{"compound": "C26H16O2", "space_group": "No. 14", "method": "SCAN0", "computed band gap [eV]": 3.4}
{"compound": "Cd5OTe4", "space_group": "No. 119", "system": "under uniaxial strain of -2.4% in the [001] direction", "method": "evGW0@PBEsol", "computed band gap [eV]": 1.1}
{"compound": "La2Ni4Sb2CN", "space_group": "C2/m", "system": "-1.5% uniaxial strain along [010]", "method": "PBEsol+DMFT", "computed band gap [eV]": 0.0}
{"compound": "WBi2O6", "space_group": "No. 12", "system": "under biaxial strain of -1% in the (100) plane", "method": "HSE06", "computed band gap [eV]": 3.1}
{"compound": "SnAl2BaO6", "space_group": "No. 123", "method": "LAK", "computed band gap [eV]": 0.0}
{"compound": "CuSiF6", "space_group": "No. 148", "method": "PBEsol+DMFT", "computed band gap [eV]": 6.6}
{"compound": "Sn2BaTe3", "space_group": "No. 164", "system": "+2.4% strain along the [0001] axis, no transverse cell relaxation", "method": "r2SCAN", "computed band gap [eV]": 0.9}
{"compound": "CdMoSr2O6", "space_group": "No. 225", "method": "M06-HF", "computed band gap [eV]": 10.3}
{"compound": "ZnTiCl6", "space_group": "Fm-3m", "method": "PBEsol+U", "computed band gap [eV]": 1.5}
{"compound": "SiI3At", "space_group": "No. 31", "system": "under 6 GPa", "method": "HSE06+D3", "computed band gap [eV]": 2.0}
{"compound": "cubic Al3Ti", "system": "under uniaxial strain of -1% in the [110] direction", "method": "PBEsol", "computed band gap [eV]": 0.0, "experiment": "unstrained Al3Ti (phase not stated): band gap 0 eV (metallic, no gap)"}
{"compound": "orthorhombic antiperovskite Sr3SiO", "method": "SCAN0", "computed band gap [eV]": 1.5, "experiment": "band gap 0.84 eV (powder, diffuse reflectance)"}
{"compound": "SrF2", "space_group": "P4/nmm", "method": "HSE06", "computed band gap [eV]": 8.7}
{"compound": "ordered CdAlSi0.5Ge0.5O4F", "space_group": "No. 5", "method": "DD-PBE0", "computed band gap [eV]": 5.8}
{"compound": "ordered Si0.5Ge1.5N2O", "space_group": "No. 1", "method": "GW (G0W0@HSE06)", "computed band gap [eV]": 6.1}
{"compound": "CdGeO3", "space_group": "No. 167", "method": "HSE06", "computed band gap [eV]": 2.9}